Compound & Symmetry & Case & Method & Remark & Result & experimental value \\
\hline
strontium copper gallium germanide Sr$_{2}$Cu$_{2}$GaGe$_{3}$ & Amm2 & - & DFT-PBEsol & - & ΔH$_{f}$ -0.44 eV/atom & - \\
ullmannite-type IrBiS & - & -3.6% uniaxial strain along [001], other dimensions held & DFT-HSE06 & - & effective mass of electrons 1.05 m_0 & - \\
Mg$_{2}$HgS$_{2}$Te & Cm & - & DFT-PBEsol & doubtful & reciprocal of the direction-averaged inverse hole effective mass 0.684 m_0 & - \\
Ti-Mo compound TiMo$_{3}$ & R$\bar{3}$m & +1.5% biaxial strain in the (11-20) plane & DFT-PBEsol & - & cell volume per atom 15.5 A^3/atom & - \\
InAl$_{3}$PAs$_{3}$ & Pmm2 & - & SCAN & - & cell volume per atom 23.4 A^3/atom & - \\
Ta-Ni compound TaNi$_{7}$ & P$\bar{6}$m2 & - & DFT-r2SCAN & - & cell volume per atom 11.2 A^3/atom & - \\
RbAlBiH & R3m & - & DFT-r2SCAN & - & ΔH$_{f}$ -0.35 eV/atom & - \\
Mn$_{4}$AuC$_{2}$As & P$\bar{6}$m2 & - & DFT-PBEsol & - & cell volume per atom 11.2 A^3/atom & - \\
In$_{2}$Al$_{5}$P$_{5}$Sb$_{2}$ & R3m & - & DFT-r2SCAN & - & cell volume per atom 24.4 A^3/atom & - \\
Ga$_{2}$S$_{2}$Se & R$\bar{3}$m & on the lattice of Sc2S2Se & HSE06+D3(BJ) & - & calculated E$_{gap}$ 0.56 eV & - \\
barium yttrium bismuth oxide Ba$_{4}$YBiO$_{8}$ & Cmmm & on the lattice of Ba4YSbO8 & DFT-HSE06 & - & calculated E$_{gap}$ 3.67 eV & - \\
HgPb$_{3}$Se$_{2}$Te$_{2}$ & Cmmm & -2.4% biaxial strain in the (010) plane & DFT-PBEsol & - & average in-plane stress (tensile positive) -3.938 GPa & - \\
Ba-Ag-Sn compound BaAgSn$_{6}$ & P4/mmm & - & SOGGA & - & density of electronic states g(E) within roughly 0.2 eV on either side of the Fermi level 0.444 states/eV per atom & - \\
ordered In$_{0.5}$Al$_{0.5}$P & P$\bar{4}$m2 & at 2 GPa & GLLB-SC & - & reciprocal of the direction-averaged inverse hole effective mass 0.305 m_0 & - \\
B$_{3}$N$_{2}$As & Fmm2 & - & SOGGA & doubtful: it includes the strain energy of another functional's geometry & ΔH$_{f}$ -0.27 eV/atom & - \\
gadolinium vanadium oxide GdVO$_{4}$ & I4$_{1}$/amd & -1.6% uniaxial strain along [001] & DFT-PBEsol & - & cell volume per atom 13.5 A^3/atom & unstrained GdVO4 (I41/amd): volume 13.63 Å³/atom (diffraction) \\
nickel aluminum sulfide Ni$_{6}$AlS$_{2}$ & I4mm & - & DFT-PBEsol & - & density of electronic states g(E) within roughly 0.2 eV on either side of the Fermi level 0.600 states/eV per atom & - \\
VMoF6 & P4/mmm & P4/mmm order with 67% unlike pairs & N12 & - & density of electronic states g(E) within roughly 0.4 eV on either side of the Fermi level 0.902 states/eV per atom; spin polarization near the Fermi level 23.90 %; largest atomic spin magnetic moment 2.048 Bohr magnetons & - \\
Cs3SF & Pm-3m & - & GW (G0W0 from r²SCAN) & doubtful: the result may have an error that comes from the set-up or the analysis & median optical transition energy E$_{med}$ 8.492 eV & - \\
Ta$_{2}$MoWSi$_{2}$C$_{6}$ & Cm & -1.2% biaxial strain in the (001) plane & r²SCAN+D3(BJ)-ATM & - & calculated E$_{gap}$ 0.00 eV & - \\
Mo$_{2}$GaC MAX phase & - & -2.4% uniaxial strain along [0001] & DFT-PBEsol & - & density of electronic states g(E) within roughly 0.2 eV on either side of the Fermi level 0.556 states/eV per atom; E$_{strained}$ − E$_{unstrained}$ 3.309 meV per atom; axial stress under uniaxial loading (tensile positive) -3.720 GPa & - \\
Ti2Co4NiIr & P4/mmm & on the lattice of Ti2Co4IrPt & DFT (LDA) & - & net spin moment 0.15 μB per atom & - \\
zirconium telluride Zr$_{2}$Te & Cmcm & - & DFT-PBEsol & - & cell volume per atom 21.5 A^3/atom & - \\
Ta$_{4}$Os$_{2}$NiPdSn$_{4}$ & I$\bar{4}$ & - & DFT-PBEsol & - & reciprocal of the direction-averaged inverse hole effective mass 0.443 m_0 & - \\